Pd$_3$TaLi$_3$S$_4$ [P-43m] was studied in HSE06 with spin-orbit coupling, where its theoretical bandgap equals 1.39 eV.

Within r2SCAN+rVV10, CuBa$_4$Li$_3$P$_4$ [P6$_3$/mmc] is found to have a K$_0$ of 48 GPa.

Within G0W0@r2SCAN (with r2SCAN's spin-orbit coupling added), BeCd$_3$S$_8$ [R3] is found to have a smallest direct bandgap in single-shot GW (G₀W₀) with spin–orbit effects of 3.07 eV and a theoretical E$_g$,dir − E$_g$ (G0W0+SOC) of 0.34 eV.

Within r²SCAN, Nb$_2$TiB$_4$ [Immm] is found to have a magnetization M of 0.00 Bohr magnetons per atom.

a Hf$_4$Al$_2$CsN$_3$(0001) slab [P-3] was studied in r2SCAN+rVV10, where its surface energy γ equals 0.09 J/m2.

CaCoO$_5$As [C2/c] (non-spin-polarized) was studied in r²SCAN, where its theoretical bandgap equals 0.00 eV.

Within r2SCAN+D4, La$_6$N$_2$H$_4$As$_5$ [C2/m] is found to have a mass density of 5.49 g cm⁻³, an energy above the convex hull of competing phases of 77 meV per atom and a N(E$_F$) of 0.16 per eV per atom.

příbramite (CuSbSe$_2$) was studied in optB86b-vdW, where its magnetization M equals 0.00 Bohr magnetons per atom.

MoZnTeO$_6$ [P2$_1$2$_1$2] was studied in HSE, where its theoretical smallest direct band-gap energy E$_g$,dir equals 4.25 eV.

GaZn$_2$CuTe$_4$ [I-42m] was studied in HSE06+D3, where its theoretical smallest direct band-gap energy E$_g$,dir equals 1.91 eV, its theoretical band gap with SOC equals 1.62 eV, its mass density equals 5.98 g cm⁻³ and its energy above the convex hull of competing phases equals 4 meV per atom.

Within HSE, PbCu4Au3O12 [Im-3] is found to have a mass density of 9.93 g cm⁻³ and an energy above the convex hull of competing phases of 216 meV per atom.

RbVF4 [P-62m] was studied in r2SCAN+U, where its K$_0$ equals 36 GPa.

an Al$_3$W$_4$Ta$_5$Ti$_4$(110) slab [Fm-3m] was studied in GGA-PBEsol, where its surface energy γ equals 2.51 J/m2.

Hg$_2$Mg$_{10}$B$_{18}$O$_{39}$ [P3m1] was studied in r²SCAN, where its mass density equals 3.78 g cm⁻³, its energy above the convex hull of competing phases equals 23 meV per atom and its cohesive energy equals 6.10 eV atom⁻¹.

Within r²SCAN, Al$_{12}$Sc$_{35}$N$_{25}$ [C2/m] is found to have a K$_0$ of 142 GPa.

WBTe$_3$ [P-3m1] was studied in HSE, where its theoretical smallest direct band-gap energy E$_g$,dir equals 1.37 eV and its theoretical band gap with SOC equals 1.03 eV.

TcAu$_7$HgSb$_7$F$_{48}$ [P-1] was studied in r2SCAN+rVV10, where its mass density equals 6.03 g cm⁻³, its energy above the convex hull of competing phases equals 71 meV per atom and its cohesive energy equals 3.49 eV atom⁻¹.

Within r²SCAN, TiSc$_4$N$_4$ [I4/m] is found to have a theoretical bandgap of 0.00 eV.

Within r²SCAN, Sn$_9$Pd$_6$Zr$_5$ [Pnna] is found to have a mass density of 8.17 g cm⁻³, an energy above the convex hull of competing phases of 41 meV per atom, a cohesive energy of 4.78 eV atom⁻¹ and a N(E$_F$) of 0.21 per eV per atom.

Within r²SCAN, Na8Ta9N18 [C2/m] is found to have a modulus of rigidity (G) of 80 GPa and a Young modulus of 197 GPa.

Within r²SCAN, Ti6O11 [C2/m] is found to have a volume of 12.9 Å³ per atom. In experiments on Ti6O11 (P-1), the volume is 10.52 Å³/atom (diffraction).

Within r²SCAN, OsAl [Pm-3m] is found to have a current spin polarization P (majority minus minority) of 0.00 %, a lowest plasma frequency ω$_p$ along any direction of 8.60 eV, a plasma frequency maximized over polarization directions of 8.60 eV, a resistivity × mean free path (ρλ) of 5.6 10⁻¹⁶ Ω m², a ρλ figure of merit along the optimum axis of 5.6 10⁻¹⁶ Ω m² and a resistivity scaling figure of merit ρ$_0$ × λ (worst axis) of 5.6 10⁻¹⁶ Ω m².

Within r2SCAN+rVV10, a Bi$_4$Li$_5$S$_9$(110) slab [I4/mmm] is found to have a surface energy γ of 0.41 J/m2.

Within r2SCAN+rVV10, BeSiP$_2$ [Pna2$_1$] is found to have a mass density of 2.47 g cm⁻³, an energy above the convex hull of competing phases of 13 meV per atom and a cohesive energy of 4.40 eV atom⁻¹.

The (0001) surface of MoTe2 [R32] (another cut) was studied in r2SCAN+D4, where its surface energy γ equals 0.13 J/m2.

Within r²SCAN, the (001) surface of BaNi8Al10 [P4/mmm] (no spin) is found to have a work function of 2.00 eV.

NiBa$_3$O$_4$ [R-3c] was studied in r²SCAN, where its modulus of rigidity (G) equals 36 GPa and its Young modulus equals 94 GPa.

Zn on Ga's site in Ga2C4H12Te2IBr [P1] was studied in the study of a defect (r2SCAN+rVV10, along one configuration coordinate), where its full width at half height of the defect luminescence band at 300 K equals 0.37 eV and its defect Huang-Rhys factor S equals 22.6.

V$_2$TiO$_7$ [C2] was studied in r²SCAN, where its modulus of rigidity (G) equals 43 GPa and its Young modulus equals 109 GPa.

Ta2Te3 [R-3m] was studied in r2SCAN+rVV10, where its magnetization M equals 0.00 Bohr magnetons per atom.

V$_3$Ca$_5$O$_{13}$ [P6$_3$/m] was studied in r2SCAN+U, where its volume equals 13.8 Å³ per atom.

Within r2SCAN+rVV10, an IrSbI(0001) slab [P-3m1] is found to have an E$_{vac}$ − E$_{VBM}$ of 5.14 eV.